Simulation summary

Task: estimate the HSE result for AgPbBr3 in Pm (+2.4% biaxial strain in the (001) plane).
Answer: calculated lowest direct band-gap energy E<sub>dir</sub> 3.391 eV

Task: estimate the GW (G0W0@PBE) result for LiBeP in P4/nmm (+0.75% uniaxial strain along [001]).
Answer: calculated lowest direct band-gap energy E<sub>dir</sub> 2.418 eV

Q: What does LAK give for Ba3HfZrTiO9 in P3m1?
A: The calculated lowest direct band-gap energy E<sub>dir</sub> is 3.497 eV.

Q: What does TPSSh give for CuPt-ordered Ga<sub>2</sub>PAs in R3m, No. 160 ((0001)-plane biaxial strain: +1%, cell clamped out of plane)?
A: The calculated lowest direct band-gap energy E<sub>dir</sub> is 1.615 eV.
Experiment gives GaP0.5As0.5 (alloy, F-43m) a smallest direct gap of 2.04 eV (polycrystal, 1e+17 carriers per cm³, 300 K, electroreflectance).

Task: estimate the evGW@r2SCAN result for HfSSe in Pnma, No. 62.
Answer: calculated lowest direct band-gap energy E<sub>dir</sub> 1.707 eV

Q: What does HSE06+D3(BJ) give for Sr<sub>3</sub>Bi<sub>2</sub>Se<sub>6</sub> in R-3m, No. 166 (-1% [1-100] uniaxial strain)?
A: The calculated lowest direct band-gap energy E<sub>dir</sub> is 1.307 eV.

Task: estimate the DD-r2SCANH result for BeMgZn<sub>2</sub>S<sub>4</sub> in P-42m, No. 111 (biaxially strained by -1.5% in the (100) plane).
Answer: calculated lowest direct band-gap energy E<sub>dir</sub> 4.874 eV

Q: What does HSE give for K6O2S in P-31m?
A: The calculated lowest direct band-gap energy E<sub>dir</sub> is 1.964 eV.

Q: What does N12-SX give for MgZn<sub>3</sub>O<sub>4</sub> in P-4m2, No. 115 ((001)-plane biaxial strain: +3%, cell clamped out of plane)?
A: The calculated lowest direct band-gap energy E<sub>dir</sub> is 2.932 eV.
Experimentally, MgZn3O4 (alloy, P63mc) has a band gap of 3.83 eV (film, optical absorption).

Task: estimate the LDA (VWN) result for LiLuSTe in P3m1, No. 156.
Answer: calculated lowest direct band-gap energy E<sub>dir</sub> 2.495 eV

Q: What does r2SCAN50 give for Na<sub>2</sub>LaScSeS<sub>3</sub> in Pm, No. 6?
A: The calculated lowest direct band-gap energy E<sub>dir</sub> is 5.320 eV.

Q: What does DD-r2SCANH give for PbCl<sub>4</sub> in I-42m, No. 121?
A: The calculated lowest direct band-gap energy E<sub>dir</sub> is 5.248 eV.